Computed values

Q: What does vdW-DF2 give for Y2Lu3Mg [#123]?
A: The compression modulus is 41 GPa.

Task: estimate the PBEsol result for NiMg5 [#123].
Answer: compression modulus 47 GPa

Q: What does PBEsol give for PdPtCa2 [#123]?
A: The compression modulus is 72 GPa.

Task: estimate the PBEsol result for Zn6ZrLa [#187].
Answer: compression modulus 87 GPa

Task: estimate the PBEsol result for ordered NaSn0.5Ge0.5I3 [#146].
Answer: compression modulus 19 GPa

Task: estimate the PET-OMat-S (machine-learned potential) result for Sc4SbGaN2 [#187].
Answer: compression modulus 107 GPa

Task: estimate the PBEsol result for Au2Y3Si [#123].
Answer: compression modulus 90 GPa

Task: estimate the r2SCAN result for YSc5N6 [#164].
Answer: compression modulus 203 GPa

Task: estimate the PBEsol result for KHI2 [#194].
Answer: compression modulus 8 GPa

Q: What does BEEF-vdW give for ordered Hf0.75Zr0.25Cl2 [#160]?
A: The compression modulus is 34 GPa.

Task: estimate the PBEsol result for CuRuMo2 [#99].
Answer: compression modulus 264 GPa

Task: estimate the rVV10 result for Pt3S5O [#146].
Answer: compression modulus 55 GPa

Task: estimate the PET-OMAD-S (machine-learned potential) result for HfMg2GeSe6 [#146].
Answer: compression modulus 61 GPa

Task: estimate the PET-OMat-S (machine-learned potential) result for Bi2SnHg [#122].
Answer: compression modulus 31 GPa

Q: What does PET-OMat-S (machine-learned potential) give for Ti3PtTa2 [#166]?
A: The compression modulus is 153 GPa.

Q: What does PBEsol give for CdO [#194]?
A: The compression modulus is 117 GPa.
In the lab, CdO (Fm-3m) shows a bulk modulus of 147 GPa (powder, high-pressure X-ray diffraction).

Task: estimate the PET-OMat-S (machine-learned potential) result for Mn4STe3 [R3m] (remark: not the ground state).
Answer: compression modulus 28 GPa

Task: estimate the PBEsol result for TaHf3C4 [Pm-3m].
Answer: compression modulus 274 GPa

Task: estimate the PET-OMAD-S (machine-learned potential) result for ordered W0.5Mo0.5Ru [#139].
Answer: compression modulus 302 GPa

Task: estimate the HSE06 result for ordered Cs0.75K0.25I [#65].
Answer: compression modulus 9 GPa

Q: What does PET-OMAD-S (machine-learned potential) give for In4P2AsSb [P-42m]?
A: The compression modulus is 54 GPa.

Q: What does PBEsol give for Mn2CoNi9 [P-3m1]?
A: The compression modulus is 211 GPa.

Q: What does PET-MAD-S 1.6 (machine-learned potential) give for AlPtTi6 [#200]?
A: The compression modulus is 123 GPa.

Q: What does PBEsol give for BaSrAuO2I [C2/m]?
A: The compression modulus is 45 GPa.

Task: estimate the PBEsol result for ordered Sr0.5Ca0.5MoO4 [#82].
Answer: compression modulus 76 GPa

Task: estimate the HSE12s result for MgIrCuGa [F-43m].
Answer: compression modulus 143 GPa

Q: What does HSE06 give for Pt2NbAl [#123]?
A: The compression modulus is 232 GPa.

Task: estimate the PET-OMat-S (machine-learned potential) result for Pt2NiIr2 [#166].
Answer: compression modulus 263 GPa

Q: What does PBEsol give for NbRb2CsSe3Te [#8]?
A: The compression modulus is 13 GPa.

Q: What does r2SCAN give for ordered Ba0.5Ca0.5S [#166]?
A: The compression modulus is 51 GPa.

Task: estimate the SevenNet-l3i5 (machine-learned potential) result for TaSiC2 [#186].
Answer: compression modulus 183 GPa

Q: What does PBEsol give for GaZr2Mg2 [#139]?
A: The compression modulus is 70 GPa.